Computed values

When B substituting for C in 3C-SiC (space group F-43m) (1 in 16) is calculated with PBE, the lattice constant a is 4.408 Å, the mean distance from the doped site to its 4 nearest neighbours is 1.952 Å and the change in volume per atom is 1.393 %. When LuSc2F9 (space group Cmmm) is calculated with PBEsol, the lattice constant a is 5.794 Å, the lattice constant b is 17.39 Å and the lattice constant c is 4.115 Å. When KBa2AsBr2 (space group Amm2) is calculated with PBE, the lattice constant a is 12.60 Å, the lattice constant b is 4.646 Å, the lattice constant c is 8.043 Å, the density is 3.869 g/cm³, the mean distance to the nearest neighbour is 3.323 Å and the mean distance from K to its 6 nearest neighbours is 3.393 Å. When SnCSi2O8 (space group C2) is calculated with PBE, the lattice constant a is 6.568 Å, the lattice constant b is 6.531 Å, the lattice constant c is 7.128 Å, the density is 3.420 g/cm³, the mean distance to the nearest neighbour is 1.566 Å and the mean distance from C to its 4 nearest neighbours is 1.396 Å. We ran PBE on ordered Zr0.5Hf0.5O2 (space group I-4m2) and found that its lattice constant a is 4.025 Å and its lattice constant c is 10.69 Å. When ordered Hf0.5Ti0.5GeTe4 (space group Cm) is calculated with rVV10, the lattice constant a is 16.18 Å, the lattice constant b is 4.018 Å, the lattice constant c is 11.10 Å, the density is 6.411 g/cm³, the mean distance to the nearest neighbour is 2.772 Å and the β of the conventional cell is 90.43 °. We ran PBEsol on TiTaCo2Si2 (space group Pmn2_1) and found that its lattice constant a is 3.640 Å, its lattice constant b is 6.112 Å, its lattice constant c is 6.896 Å, its density is 8.720 g/cm³, its mean distance to the nearest neighbour is 2.369 Å and its shortest distance between two atoms is 2.255 Å. We ran PBE on ordered Mg0.5Zn0.5O (space group R-3m) and found that its lattice constant a is 3.042 Å and its lattice constant c is 14.81 Å. When a two-dimensional (2D) nanosheet of HfS2 is calculated with r2SCAN, the lattice constant a is 3.639 Å, the mean distance to the nearest neighbour is 2.541 Å, the height between the outermost atoms is 2.858 Å and the mean distance from S to its 3 nearest neighbours is 2.541 Å. When In6As5Sb (space group Pm) is calculated with r2SCAN, the lattice constant a is 7.577 Å, the lattice constant b is 4.373 Å and the lattice constant c is 10.72 Å. Experimentally, GeSe (Pnma) has a = 4.44, b = 3.86, c = 10.81 Å (orthorhombic layered, on the paper's own axes) and a density of 5.6 g/cm³ (orthorhombic, 298 K). We ran rev-vdW-DF2 on alpha-GeSe (space group Pnma) and found that its lattice constant a is 11.13 Å, its lattice constant b is 3.905 Å, its lattice constant c is 4.350 Å, its density is 5.328 g/cm³, its mean distance to the nearest neighbour is 2.576 Å and its mean spacing of the layers is 5.563 Å. We ran PBEsol on a Fe dopant on an Ir site in IrCo3Si4 (space group R3) (substitution level 1/4) and found that its lattice constant a is 6.313 Å, its lattice constant c is 7.744 Å, its mean distance from the doped site to its 13 nearest neighbours is 2.528 Å and its change in volume per atom is -1.547 %.